{"compound": "MgB2", "space_group": "I41/amd", "method": "r2SCAN meta-GGA", "volume [Å³/atom]": 9.3, "experiment": "MgB2 (P6/mmm): volume = 9.68 Å³/atom (diffraction)"}
{"compound": "PdAsP", "space_group": "Cc", "method": "r2SCAN meta-GGA", "volume [Å³/atom]": 18.4}
{"compound": "Ni2Be", "space_group": "Pnma", "method": "r2SCAN meta-GGA", "volume [Å³/atom]": 9.3}
{"compound": "HfZrNbAl", "space_group": "Amm2", "method": "r2SCAN meta-GGA", "volume [Å³/atom]": 19.6}
{"compound": "NaHoF4", "space_group": "I41/a", "method": "r²SCAN0", "volume [Å³/atom]": 12.6}
{"compound": "Bi2SF4", "space_group": "R3m", "method": "r²SCAN+rVV10", "volume [Å³/atom]": 15.4}
{"compound": "KIn4(PF6)4Br", "space_group": "I4", "method": "r2SCAN meta-GGA", "volume [Å³/atom]": 16.3}
{"compound": "CuSi2BP4", "space_group": "I-42m", "method": "HSE06+D3", "volume [Å³/atom]": 15.5}